formula & space group & case & method & remark & result & measured \\
\hline
Pt3Se4 & R-3m & - & vdW-DF3-opt1 & - & density of states within about 0.4 eV of the Fermi level 0.346 states/eV per atom & - \\
MgIr2Zn6 (11-20) surface & No. 166 & film thickness 7.3 Å & DFT (PBEsol) & - & surface energy 1.25 J/m2 & - \\
Sb4O5Cl2 & P21/c & - & r2SCAN meta-GGA & - & lattice constant a 6.349 Å; lattice constant b 5.164 Å; lattice constant c 13.54 Å & a = 6.244, b = 5.114, c = 13.55 Å (single crystal, 293 K, single-crystal X-ray diffraction, on the paper's own axes) \\
Cs2AuCuSeS & No. 1 & - & M08-SO & doubtful: the step to a band edge, which was taken from another method's bands, may not hold here & calculated band gap 4.25 eV & - \\
Fe4Al3 & - & slab cut parallel to the (001) plane, ~10 Å thick ({100} of the parent cubic lattice), outermost Al replaced by In & r2SCAN meta-GGA & - & work function 4.00 eV & - \\
TaIr2Ga (100) surface & No. 139 & film thickness 8.0 Å & rMS-RPBEl & - & surface energy 2.68 J/m2 & - \\
YAgCu & I4mm & (110) surface, 12.5 Å film & DFT (PBEsol) & - & surface energy 1.10 J/m2 & - \\
ZrFe4Al8 & No. 12 & neutral Zr on the Al site (ZrAl) (14-fold site), 26-atom supercell & PBEsol+DMFT & - & largest lasting moment of a d shell in the paramagnet 1.025 μB; largest instantaneous moment of a d shell 1.919 μB & - \\
Fe4Pt4Ni & No. 139 & - & HSE06 hybrid DFT & doubtful: it includes the strain energy of another functional's geometry & formation energy -0.36 eV/atom & - \\
CoCu3Sn6 (001) surface & No. 14 & film thickness 4.6 Å & HSE06 hybrid DFT & - & density of states within about 0.2 eV of the Fermi level 0.359 states/eV per atom & - \\
ordered VSnS2.5Se1.5 & No. 6 & - & r²SCAN+D3(BJ) & - & density of states within about 0.4 eV of the Fermi level 0.433 states/eV per atom; spin polarisation near the Fermi level 67.04 %; largest spin moment on one atom 1.303 μB & - \\
CaAl4 (100) surface & No. 139 & film thickness 8.6 Å & DFT (PBEsol) & - & surface energy 0.91 J/m2 & - \\